DFT results

| formula | symmetry | case | measured | theory | remark | result |
|---|---|---|---|---|---|---|
| spinel MnCr<sub>2</sub>S<sub>4</sub> | - | - | volume = 18.45 Å³/atom (diffraction) | r2SCAN+rVV10 | not the ground state | volume 18.4 Å3/atom |
| CaS | F-43m, No. 216 | - | CaS (cubic, Fm-3m): density = 2.6 g/cm³ | PBE | - | crystal density 1.918 g/cm3; average nearest-neighbor distance 2.727 Å; a-axis lattice constant 6.298 Å; minimum distance from Ca to any other atom 2.727 Å |
| ordered W<sub>0.75</sub>Mo<sub>0.25</sub>O<sub>3</sub> | I4mm, No. 107 | - | - | LDA | doubtful | reciprocal of the direction-averaged inverse hole effective mass 1.646 mₑ |
| clinocervantite (SbO<sub>2</sub>) | - | - | volume = 12.66 Å³/atom (diffraction) | PBE | - | volume 13.7 Å3/atom |
| CuAlI<sub>3</sub>Br | Cm, No. 8 | at 1.5 GPa | - | PBE+D3(BJ) | - | electron effective mass 0.54 mₑ |
| ScInN2 | R-3m | - | - | LDA | - | theoretical electronic band gap 1.76 eV |
| Ga<sub>2</sub>AlBP<sub>4</sub> | Pm, No. 6 | -4.5% biaxial strain in the (001) plane | - | PET-MAD-S 1.6 (machine-learned potential) | - | energy relative to the unstrained structure 52.34 meV/atom; mean biaxial stress (tension positive) -10.91 GPa |
| tungstenite (WS<sub>2</sub>) | P6<sub>3</sub>/mmc, No. 194 | - | - | r2SCAN | doubtful: it includes the strain energy of another functional's geometry | total energy with respect to the R3m structure -1.35 meV/atom |
| Cd | I4/mmm, No. 139 | - | - | PBEsol | - | DOS within ~0.2 eV of E<sub>F</sub> 0.298 states/eV per atom; Fermi velocity averaged over the Fermi surface 14.50 10⁵ m/s; C<sub>11</sub> 56.18 GPa; C<sub>12</sub> 56.75 GPa; C<sub>13</sub> 44.54 GPa; C<sub>33</sub> 144.0 GPa |
| wurtzite CuI | P6<sub>3</sub>mc, No. 186 | - | volume = 28.51 Å³/atom (diffraction) | PBE+D3(BJ) | - | volume 27.0 Å3/atom |
| ordered Ga<sub>0.625</sub>Al<sub>0.375</sub>Se<sub>0.75</sub>S<sub>0.25</sub> | P3m1, No. 156 | - | - | SevenNet-0+D3(BJ) (machine-learned potential) | - | bulk elastic modulus 28 GPa |
| Ge9C | Imm2 | - | - | PBEsol | - | volume 20.4 Å3/atom |
| ordered Mg<sub>0.25</sub>Cd<sub>0.5</sub>Hg<sub>0.25</sub>Se | Pmm2, No. 25 | +3% uniaxial strain along [010], other dimensions held | - | GLLB-SC | - | reciprocal of the direction-averaged inverse hole effective mass 0.292 mₑ |
| RbCaBr2I | Pmma | on the lattice of CsCaBr2I | - | PBE | - | average nearest-neighbor distance 3.094 Å; mean distance d<sub>avg</sub> of the 11 nearest atoms from the Rb site 4.138 Å |
| Lu<sub>2</sub>GeSiO<sub>7</sub> | Pm, No. 6 | - | - | PBE | - | ΔE<sub>f</sub> -2.93 eV/atom |
| Mg3SSe2 | P3m1 | -1.5% uniaxial strain along [11-20] | - | PBE | - | volume 25.4 Å3/atom |